First-principles data

Task: estimate the GLLB-SC result for alpha-NaS (biaxial ε∥ = +2%, (0001) plane).
Answer: computed smallest direct gap 3.023 eV

Task: estimate the DFT (PBEsol) result for BaTe₃ [P4̄2₁m, No. 113] (ε_[100] = +1.2%, uniaxial).
Answer: computed smallest direct gap 0.748 eV

Q: What does PBEsol0 give for orthorhombic perovskite KNbO₃ (initial space group Amm2)?
A: The computed smallest direct gap is 5.054 eV.

Task: estimate the HSE06@PBE result for Ca₄P₂O [I4/mmm, No. 139].
Answer: computed smallest direct gap 2.524 eV

Task: estimate the optB86b-vdW result for CdSnP₂ [I4̄2d, No. 122] (at the lattice parameters of ZnSnP₂).
Answer: computed smallest direct gap 0.970 eV
As measured, unstrained CdSnP2 (chalcopyrite, I-42d) has a band gap of 1.17 eV (direct, lowest interband transition A).

Task: estimate the HSE06@PBE result for Zn₂InAlO₅ [P6₃/mmc, No. 194].
Answer: computed smallest direct gap 3.469 eV

Task: estimate the HSE03 result for wurtzite InP [P63mc].
Answer: computed smallest direct gap 1.395 eV
In experiments on InP (P63mc), the band gap is 1.42 eV (nanostructure, 300 K, photoluminescence).

Q: What does revPBE give for Ca6Bi3Br2Cl [P31m]?
A: The computed smallest direct gap is 1.322 eV.

Task: estimate the DFT (PBE) result for Na₄Ag₂SbAs [Amm2, No. 38].
Answer: computed smallest direct gap 0.649 eV

Task: estimate the GW (G0W0@PBE) result for PbFCl-type SrFCl.
Answer: computed smallest direct gap 8.743 eV

Q: What does HSE06@PBE give for W2SSe3 [P3m1] (-3.6% biaxial strain in the (0001) plane, other dimensions held)?
A: The computed smallest direct gap is 2.096 eV.

Task: estimate the DFT (PBE) result for InAl2PAs2 [Imm2] (+2.4% biaxial strain in the (010) plane, other dimensions held).
Answer: computed smallest direct gap 0.945 eV

Q: What does HSE06@PBE give for GeSiO₄ [C222₁, No. 20] (+2.4% [010]/[100] shear strain)?
A: The computed smallest direct gap is 5.943 eV.

Task: estimate the HSE06@PBE result for Y₂HfGeO₇ [Cm, No. 8] (ε_[010] = -0.8%, uniaxial).
Answer: computed smallest direct gap 6.118 eV

Task: estimate the HSE06@PBE result for cotunnite-type CaH₂ (biaxial ε∥ = -0.8%, (010) plane).
Answer: computed smallest direct gap 5.020 eV

Q: What does HSE06@PBE give for LiNbO3-type LiTaO₃ (ε_[0001] = -0.8%, uniaxial)?
A: The computed smallest direct gap is 5.761 eV.
Experimentally, unstrained LiTaO3 (R3c) has a smallest direct gap of 4.9 eV (298 K).